Sn<sub>2</sub>GeSi<sub>7</sub> (Cm) was studied in PBEsol (remark: doubtful: it relaxed to a cell whose proportions differ from the given one's by over 8%), where its mean density of states in a window of roughly ±0.4 eV centred on E<sub>F</sub> equals 0.108 states/eV per atom. Within LDA, a (110) slab of chalcopyrite ZnGeAs<sub>2</sub> (5.9 Å film) is found to have a mean nearest-neighbour (NN) spacing of 2.391 Å, a height difference between the highest and lowest nuclei in the film of 4.577 Å and a shortest nearest-neighbor distance of 2.338 Å. A (010) slab of Sn<sub>2</sub>Sb<sub>2</sub>Se<sub>5</sub> (Cm) (11.8 Å film) was studied in LDA, where its ionisation energy equals 5.0 eV. Within r2SCAN, a (001) slab of TiSe (Pnma) (9.4 Å film) is found to have an E<sub>vac</sub> − E<sub>F</sub> of 4.0 eV. A (11-20) slab of NbVC (P3m1) (4.5 Å film) was studied in PBEsol, where its surface energy σ equals 3.3 J/m2. Within r2SCAN, substitutional P on the C site in HfZrCN (R3m) (1 in 7) is found to have an energy of substitution of 1.4 eV. Within SevenNet-0 (machine-learned potential), a neutral O vacancy (6-fold site) in Sr2RuNbO6 (I4/m) (30-atom cell, from the pure elements) is found to have an E<sub>form</sub> of 4.4 eV. Within PBEsol, a neutral missing Si atom in FeSi-type RuSi (32-atom cell) is found to have a mean outward displacement of first-shell atoms from the defect site of -0.040 Å and a maximum displacement of a host atom from its unrelaxed position of 0.103 Å. A (010) slab of TaNb<sub>3</sub>Ru<sub>4</sub> (Cmmm) (17.8 Å film) was studied in r2SCAN, where its mean density of states in a window of roughly ±0.2 eV centred on E<sub>F</sub> equals 0.773 states/eV per atom. Within LDA, a neutral Hg-on-Pd antisite defect in Cs<sub>2</sub>PdHgI<sub>6</sub> (I4/mmm) (40-atom cell, from the pure elements) (remark: doubtful: it includes the strain energy of another functional's geometry) is found to have an E<sub>form</sub> of -0.1 eV. Within LDA, a (100) slab of B<sub>3</sub>N<sub>2</sub>As (Imm2) (8.6 Å film) is found to have an ionisation energy of 5.9 eV. Within PBE, a (100) slab of AgBiOTe (P4/nmm) (6.1 Å film) is found to have a theoretical E<sub>gap</sub> of 0.0 eV. In the lab, Nb5Te4 (I4/m) shows a volume of 21.63 Å³/atom (diffraction). Nb5Te4 (I4/m) was studied in PET-MAD-S 1.6 (machine-learned potential), where its atomic volume equals 22 Å³ per atom. A (111) slab of vacancy-ordered double perovskite Rb<sub>2</sub>SnBr<sub>6</sub> (18.4 Å film) was studied in PBE, where its ionisation energy equals 6.3 eV. Within LDA, LiBSe2 (P3m1) is found to have an atomic volume of 17 Å³ per atom. A (001) slab of body-centered tetragonal In (8.6 Å film) was studied in PBE (remark: doubtful), where its mean density of states in a window of roughly ±0.2 eV centred on E<sub>F</sub> equals 0.576 states/eV per atom. Within HSE06@PBE, a (11-20) slab of PbSbAsO<sub>6</sub> (P312) (10.4 Å film) is found to have a conduction band minimum below the vacuum level of 4.4 eV. A (100) slab of Sr<sub>2</sub>ZrTiO<sub>6</sub> (I4/m) (5.7 Å film) was studied in PBE, where its theoretical E<sub>gap</sub> equals 3.6 eV. Within PBEsol, TaW<sub>6</sub>Mo (P2/m) is found to have an a-axis lattice constant of 2.739 Å, a lattice parameter b of 4.472 Å and a lattice constant c of 10.37 Å. V<sub>12</sub>CdHgGe<sub>2</sub> (Fm-3) was studied in r2SCAN (remark: doubtful: it includes the strain energy of another functional's geometry), where its ΔH<sub>f</sub> equals 0.0 eV per atom. Within WC, YRu<sub>2</sub>Si<sub>2</sub> (I4/mmm) is found to have a theoretical E<sub>gap</sub> of 0.0 eV. Al<sub>6</sub>PSb<sub>5</sub> (Pm) was studied in RPBE (remark: doubtful: it includes the strain energy of another functional's geometry), where its ΔH<sub>f</sub> equals -0.2 eV per atom. A neutral missing Nb atom in Ta<sub>3</sub>Nb<sub>2</sub>C<sub>5</sub> (C2/m) (30-atom cell, from the pure elements) was studied in PET-OMAD-S (machine-learned potential), where its E<sub>form</sub> equals 4.2 eV. Within LDA, Al<sub>2</sub>TaNbO<sub>8</sub> (Cm) is found to have a directionally averaged hole effective mass (harmonic mean) of 2.671 m_e and a formation energy referenced to the C2/m phases of AlTaO<sub>4</sub> and AlNbO<sub>4</sub> of 0.048 meV per atom.